formula, space group, system, lab value, method, remark, result
zinc selenide, -, "Ge dopant on a Zn site, 1 in 16", -, HSE06 hybrid DFT, -, substitution energy 2.42 eV
tetragonal CsK3Te2Cl8I4, #115, -, -, DFT (PBEsol), -, onset of strong absorption (10 per μm) 2.135 eV; reflectance at 589 nm 29.39 %; refractive index at 589 nm 3.328; extinction coefficient at 589 nm 0.349; refractive index at 193 nm 1.913; extinction coefficient at 193 nm 0.380
Ru5Pt4, I4/mmm, "(100) surface, 8.1 Å film", -, optB88-vdW, -, work function 4.59 eV
monoclinic Ir8Ni3, #12, -, -, MACE-MPA-0 (machine-learned potential), -, formation energy 0.01 eV per atom
SrGeF, R-3m, "(11-20) surface, 8.1 Å film", -, WC, -, ionization potential 2.88 eV
orthorhombic Cd3Hg2SeS4, #44, -, -, HSE06 hybrid DFT, -, energy of mixing from Cd3Hg2Se5 and Cd3Hg2S5 in the Imm2 structure 8.646 meV/atom
tetragonal MgRh2PtB, #123, "neutral Rh monovacancy, 30-atom cell, from the pure elements", -, r2SCAN meta-GGA, -, formation energy 0.90 eV
Pt2Ni, I41/amd, "(001) surface, 11.4 Å film", -, r2SCAN meta-GGA, -, mean distance to the nearest neighbour 2.649 Å; distance between the film's outermost nuclei 9.656 Å; shortest distance between two atoms 2.618 Å
tetragonal Hf4MnRh3(110) slab, #123, 11.4 Å film, -, DFT (PBEsol), -, mean distance to the nearest neighbour 2.660 Å; distance between the film's outermost nuclei 9.296 Å; shortest distance between two atoms 2.499 Å
Rb2TiBrCl5, I4mm, -, -, SOGGA, -, volume 27.5 Å³ per atom
B1 zirconium nitride, -, "Li dopant on a Zr site, 12.5% Li", -, r2SCAN meta-GGA, -, lattice constant a 4.560 Å; mean distance from the doped site to its 6 nearest neighbours 2.316 Å; change in volume per atom -1.695 %
orthorhombic Sr2MgSb2(100) slab, #36, 7.1 Å film, -, HISS, -, electron affinity 3.24 eV
YRuSn2, Cmcm, "(001) surface, 14.7 Å film", -, DFT (PBEsol), -, work function 4.06 eV
Zr2TiS6, -, "neutral S vacancy (next to 1 Ti and 2 Zr) in a sheet, 27-atom cell", -, HISS, -, net spin moment of the cell 2 μB; largest spin moment on one atom 0.813 μB
cubic HfRhPdSn(110) slab, #216, 6.9 Å film, -, r2SCAN+SOC, doubtful: it includes the strain energy of another functional's geometry, surface energy 1.35 J/m²
L21 NbNi2Sn, -, "neutral Sn-on-Nb antisite, 32-atom cell", -, HSE06 hybrid DFT, doubtful, density of states within about 0.4 eV of the Fermi level 0.359 states/eV per atom
triclinic Ga2AlPSb2, #1, "neutral Al-on-Ga antisite (site 3 of 4), 36-atom cell, from the pure elements", -, HSE06 hybrid DFT, doubtful: it includes the strain energy of another functional's geometry, formation energy -0.25 eV
tetragonal HfZr2Cu(110) slab, #123, 4.4 Å film, -, HSE06 hybrid DFT, doubtful: it includes the strain energy of another functional's geometry, surface energy 1.61 J/m²
Ca3MgPd8, Cm, "neutral C interstitial, 36-atom cell", -, TM, -, density of states within about 0.4 eV of the Fermi level 0.524 states/eV per atom
tetragonal Ta2VSi2(100) slab, #127, 6.4 Å film, -, r2SCAN meta-GGA, -, mean distance to the nearest neighbour 2.494 Å; distance between the film's outermost nuclei 5.206 Å; shortest distance between two atoms 2.448 Å
tetragonal MgLa2YO, #123, -, -, DFT (PBEsol), -, density of states within about 0.4 eV of the Fermi level 0.821 states/eV per atom
trigonal WMoCrC3(11-20) slab, #156, 5.7 Å film, -, HSE06 hybrid DFT, doubtful: it includes the strain energy of another functional's geometry, surface energy 3.71 J/m²
CuSbS2, C2/c, "(001) surface, 5.3 Å film", "CuSbS2 (phase not stated): ionisation energy 4.98 eV (surface cleaned in vacuo, thermally treated, XPS)", HSE06 hybrid DFT, doubtful, ionization potential 5.21 eV
monoclinic silver selenite, #14, "P dopant on an O site (site 3 of 3), 8.33% P", "undoped Ag2SeO3 (P21/c): band gap 3.72 eV (powder, diffuse reflectance)", optB88-vdW, -, theoretical widest gap near the Fermi level 1.079 eV; theoretical gap between filled and empty levels 0.000 eV